Formula & Space group & Case & Theory & Remark & Result & expt. \\
\hline
YRuCu & Imma & +2% (001) biaxial strain, out-of-plane dimension fixed & GGA-PBEsol & - & near-Fermi-level density of states (DOS, window half-width ≈ 0.2 eV) 0.685 states/eV per atom; energy relative to the unstrained structure 13.02 meV/atom; average in-plane normal stress (+ tensile, − compressive) 5.940 GPa & - \\
Ru$_2$PdAl$_3$ & Cmmm & - & r2SCAN-L & doubtful: it includes the strain energy of another functional's geometry & formation energy per atom -0.82 eV per atom & - \\
MgLaCuP$_2$ & P3m1 & -2.4% (11$\bar{2}$0) biaxial strain, out-of-plane dimension fixed & r2SCAN+SOC & - & energy relative to the unstrained structure 15.27 meV/atom; average in-plane normal stress (+ tensile, − compressive) -5.230 GPa & - \\
WTaTe$_4$ & R3m & - & LDA & - & near-Fermi-level density of states (DOS, window half-width ≈ 0.2 eV) 0.527 states/eV per atom & - \\
CdZnSnSe$_4$ & I$\bar{4}$ & - & PBEsol+D3(BJ) & - & average volume per atom 25.2 Å³ per atom & - \\
InSn & P4/mmm & at 1 GPa & HSE & without LO-TO splitting & top zone-centre optical mode 86 cm-1 & - \\
KRbNa$_2$ZrTe$_4$ & P2 & - & r²SCAN & - & m$_h$* (harmonic average over directions) 0.999 m_e & - \\
TaP & I4$_1$md & under biaxial strain of -0.8% in the (001) plane & r²SCAN & - & calculated band gap 0.00 eV & unstrained TaP (I41md): band gap 0 eV (metallic, no gap) \\
K4SiGeP4 & I222 & - & r²SCAN & without LO-TO splitting & top zone-centre optical mode 447 cm-1 & - \\
Pb2Sb2O7 & Imma & - & r²SCAN & without LO-TO splitting & top zone-centre optical mode 759 cm-1 & - \\
BaSrCdB$_2$O$_6$ & Cm & - & SevenNet-0 (machine-learned potential) & - & average volume per atom 13.6 Å³ per atom & - \\
ordered Sr$_{0.5}$Ca$_{0.5}$HfN$_2$ & P4mm & - & PET-OMAD-S (machine-learned potential) & without LO-TO splitting & top zone-centre optical mode 733 cm-1 & - \\
Cs$_2$PdTe$_2$ & Immm & - & r²SCAN & without LO-TO splitting & top zone-centre optical mode 189 cm-1 & - \\
NaTlS2 & P-6m2 & - & PBEsol+D3(BJ) & - & average volume per atom 24.5 Å³ per atom & - \\
Ti$_3$Ag & Pm$\bar{3}$n & - & r2SCAN-L & - & formation energy per atom 0.06 eV per atom & - \\
LiIrS2 & R-3m & - & HSE & - & mass density 6.830 g/cc; avg. NN distance r$_{NN}$ 2.457 Å; cell parameter a 3.586 Å; cell length c 17.25 Å; average distance from the Li site to its 6 nearest neighbors 2.672 Å & - \\